Computed values

PET-MAD-S 1.6 (machine-learned potential) predicts that BeCu2TiTe4 (I-4) has a VRH shear modulus G of 14.59 GPa, a Hill-averaged Young's modulus of 40.24 GPa, a single-crystal elastic constant C11 of 66.63 GPa, a single-crystal elastic constant C12 of 48.86 GPa, a single-crystal elastic constant C13 of 49.64 GPa and a single-crystal elastic constant C33 of 71.78 GPa.
r2SCAN meta-GGA gives Ag4CuNiSn2 (Pm) (+0.5% uniaxial strain along [100]) a cell length a of 5.264 Å, a cell length b of 4.516 Å, a c of 5.772 Å, a theoretical density of 9.597 g/cc, a nearest-neighbor distance averaged over all atoms of 2.687 Å and a minimum distance from Cu to its nearest neighbors of 2.653 Å.
SevenNet-l3i5 (machine-learned potential) predicts that Ti3Ga5 (Pmmm) has a mean atomic volume of 15.9 Å3/atom.
Experimentally, unstrained SrSnO3 (orthorhombic, Pnma) has a density of 6.56 g/cm³ (powder, X-ray density). HSE06 hybrid DFT gives tetragonal SrSnO3 (I4/mcm) (-2.4% uniaxial strain along [110]) a cell length a of 5.621 Å, a c of 8.270 Å, a theoretical density of 6.468 g/cc, a nearest-neighbor distance averaged over all atoms of 2.146 Å, a minimum distance from O to its nearest neighbors of 2.010 Å and a largest O–ligand distance in the first coordination shell of 2.068 Å.
PET-OMat-S (machine-learned potential) gives BaLaAlO4 (I4mm) a VRH shear modulus G of 70.18 GPa, a Hill-averaged Young's modulus of 178.6 GPa, a single-crystal elastic constant C11 of 211.7 GPa, a single-crystal elastic constant C12 of 91.55 GPa, a single-crystal elastic constant C13 of 93.62 GPa and a single-crystal elastic constant C33 of 198.5 GPa.
HSE06+D3(BJ) gives C2H10N2O5 (P2_12_12) a lowest Γ-point phonon frequency excluding acoustic modes (imaginary reported as negative) of 75.78 cm-1.
PET-MAD-S 1.6 (machine-learned potential) gives Cu2BiSbS2Cl4 (Amm2) a K_0 of 40 GPa.
Measurements on Li (Im-3m) find a volume of 21.61 Å³/atom (293 K, diffraction). PET-MAD-S 1.6 (machine-learned potential) gives Li (metallic lithium) (I4/mmm) a mean atomic volume of 21.0 Å3/atom.
r2SCAN meta-GGA gives Fe2Pt5Zn (I4/mmm) (no spin) a mean atomic volume of 13.8 Å3/atom.
rev-vdW-DF2 gives 4H-SnS2 (P63mc) (-1% uniaxial strain along [11-20]) an optical transition energy (median) of 4.862 eV, a strain energy per atom of 0.847 meV atom⁻¹ and a uniaxial stress (tension positive) of -1.142 GPa.
MACE-MPA-0 (machine-learned potential) predicts that PdNi7 (P-6m2) has a formation enthalpy of 0.05 eV/atom.
rVV10 gives C10H6N4O4 (Fmmm) (at 0.5 GPa) a calculated band-gap energy of 1.84 eV.
r2SCAN meta-GGA gives Hf3In5 (Pmmm) a mean atomic volume of 21.7 Å3/atom.
r2SCAN meta-GGA predicts that ordered Hf0.5Zr0.5Fe2 (P-3m1) has a density of states within about 0.4 eV of the Fermi energy of 0.516 states/eV per atom, a spin polarization around the Fermi energy of 3.13 % and a maximum local spin moment of 2.600 Bohr magnetons.
PET-OMat-S (machine-learned potential) gives WVSi3C5 (P3m1) (remark: without LO-TO splitting) a top zone-centre optical mode of 780 cm-1.
GGA-PBEsol gives BeCd2SSe2 (Cm) a mean atomic volume of 22.7 Å3/atom.